GGA-PBEsol predicts that rhombohedral ordered Hg<sub>0.2</sub>Zn<sub>0.8</sub>S<sub>0.8</sub>Se<sub>0.2</sub> (R3m, no. 160) has an average electron effective mass of 0.12 m₀. GGA-PBEsol gives HfSiC2 (P63mc) a formation energy per atom of 0.0 eV/atom. LDA gives TaMoCo6 (P-6m2) a formation energy per atom of -0.3 eV/atom. HSEsol gives monoclinic Bi<sub>3</sub>SbTe<sub>6</sub> (Pm, no. 6) (+3% (001) biaxial strain) a calculated bandgap of 0.3 eV. GGA-PBEsol gives a 2D slab of AsSbSTe<sub>2</sub> (in-plane ε<sub>xx</sub> = ε<sub>yy</sub> = -1.5%) a mean NN distance of 2.769 angstrom, a height difference Δz between the highest and lowest atoms of 6.983 angstrom, a minimum distance from S to its nearest neighbors of 2.659 angstrom and a maximum first-shell S–neighbour separation r<sub>max</sub> of 2.659 angstrom. r²SCAN gives SnSi7 (Amm2) (+1% biaxial strain in the (001) plane) a lowest Γ-point phonon frequency excluding acoustic modes (imaginary reported as negative) of 70.79 cm-1. GGA-PBE predicts that tetragonal ZnInCdPt (P4mm, no. 99) has an average DOS within approximately ±0.2 eV of the Fermi level of 0.247 states/eV per atom and an average Fermi velocity of 10.25 10⁵ m/s. r²SCAN gives MgAl2N2F2 (F-43m) an average electron effective mass of 0.33 m₀. GFN1-xTB (tight binding) predicts that C5Si7 (P3m1) (+1.8% shear strain between [1-100] and [0001]) has a calculated bandgap of 0.0 eV. SevenNet-l3i5 (machine-learned potential) gives trigonal Sn<sub>4</sub>Cu<sub>2</sub>AuCo (P3m1, no. 156) an atomic volume of 20 Å3/atom. PET-OMat-S (machine-learned potential) gives rhombohedral ordered Ge<sub>0.7</sub>Si<sub>0.3</sub> (R3m, no. 160) an atomic volume of 23 Å3/atom. rev-vdW-DF2 predicts that rhombohedral SnPbAs<sub>2</sub> (R3m, no. 160) has a formation energy per atom of 0.1 eV/atom. GGA-PBE gives orthorhombic ordered Hf<sub>0.25</sub>Zr<sub>0.25</sub>Ti<sub>0.5</sub>Se<sub>2</sub> (Cmm2, no. 35) a formation energy per atom of -1.1 eV/atom. LDA gives tetragonal AlMnLu<sub>2</sub>O<sub>6</sub> (P4/mmm, no. 123) (lattice fixed to that of La<sub>2</sub>MnAlO<sub>6</sub>) a mean NN distance of 2.028 angstrom and an avg. NN distance at the Lu site (12 neighbors) of 2.658 angstrom. PBE+D3(BJ) predicts that Ru2Br3I3 (Amm2) (+1.2% biaxial strain in the (100) plane) has a unit-cell parameter a of 5.959 angstrom, a b-axis length of 11.62 angstrom, a unit-cell parameter c of 6.749 angstrom, a D<sub>calc</sub> of 5.847 g/cm³, a mean NN distance of 2.581 angstrom and a minimum distance from Ru to its nearest neighbors of 2.538 angstrom. SevenNet-0 (machine-learned potential) gives rhombohedral Ni<sub>2</sub>PtFe (R-3m, no. 166) a bulk modulus of 236 GPa. PET-MAD-S 1.6 (machine-learned potential) predicts that orthorhombic ordered W<sub>0.6</sub>Mo<sub>0.4</sub> (Fmmm, no. 69) has an atomic volume of 16 Å3/atom. GGA-PBE gives cubic Mo<sub>7</sub>Ag (Im-3m, no. 229) an average DOS within approximately ±0.2 eV of the Fermi level of 0.899 states/eV per atom. GGA-PBEsol gives rhombohedral Fe<sub>3</sub>InO<sub>6</sub> (R3, no. 146) (+2% (0001) biaxial strain) a calculated bandgap of 0.5 eV. GGA-PBEsol predicts that CsCl-type RuAl has an average DOS within approximately ±0.2 eV of the Fermi level of 0.773 states/eV per atom and an average Fermi velocity of 5.696 10⁵ m/s. GGA-PBEsol predicts that monoclinic Co<sub>3</sub>Ir<sub>4</sub>Ru (P2, no. 3) (+4.5% shear deformation between [001] and [010]) has an average DOS within approximately ±0.2 eV of the Fermi level of 1.282 states/eV per atom, a spin polarisation near the Fermi level of 3.46 %, a maximum site-projected spin moment of 1.191 μB, a strain energy E<sub>s</sub> of 16.59 meV per atom and a shear component of the stress tensor of 9.261 GPa. MACE-MPA-0 (machine-learned potential) gives orthorhombic Al<sub>3</sub>Zr<sub>3</sub>Y<sub>2</sub> (Amm2, no. 38) (+1% (010) biaxial strain) (remark: doubtful: it relaxed to a cell whose proportions differ from the given one's by over 8%) an atomic volume of 22 Å3/atom. LDA predicts that tetragonal GaNO<sub>4</sub> (I-4, no. 82) has a formation energy per atom of -0.9 eV/atom. In the lab, AgZn (Pm-3m) shows a volume of 15.72 Å³/atom (diffraction). PET-OMat-S (machine-learned potential) predicts that β′-AgZn (Pm-3m) has an atomic volume of 16 Å3/atom. GGA-PBEsol predicts that rhombohedral SnPb<sub>3</sub> (R3m, no. 160) (remark: doubtful: it includes the strain energy of another functional's geometry) has a formation energy per atom of 0.3 eV/atom. LDA gives orthorhombic AlNi<sub>2</sub>As (Pmn2<sub>1</sub>, no. 31) an atomic volume of 13 Å3/atom. GGA-PBE gives NbMo2CN2 (P-6m2) an average DOS within approximately ±0.2 eV of the Fermi level of 0.291 states/eV per atom. GGA-PBE predicts that tetragonal MoMnCa<sub>2</sub>Sb<sub>4</sub> (P-4m2, no. 115) (under an applied pressure of 6 GPa) (remark: doubtful) has a magnetization M of 0.3 μB per atom. r²SCAN predicts that HfNbTi2Si4 (Pmmm) (at 4 GPa) has an average DOS within approximately ±0.2 eV of the Fermi level of 0.505 states/eV per atom. As measured, TaN (phase not stated) has a formation enthalpy of -252 kJ/mol (298 K). GGA-PBE predicts that θ-TaN has a formation energy per atom of -1.1 eV/atom. LDA predicts that pyrite-type MgTe<sub>2</sub> (Pa-3, no. 205) (-1.5% (111) biaxial strain) has a strain energy E<sub>s</sub> of 3.497 meV per atom and an average in-plane stress (tensile positive) of -1.379 GPa. PBE+U gives tetragonal Al<sub>4</sub>Pt<sub>4</sub>Fe<sub>4</sub>Eu (I4/mmm, no. 139) a formation energy per atom of -0.5 eV/atom.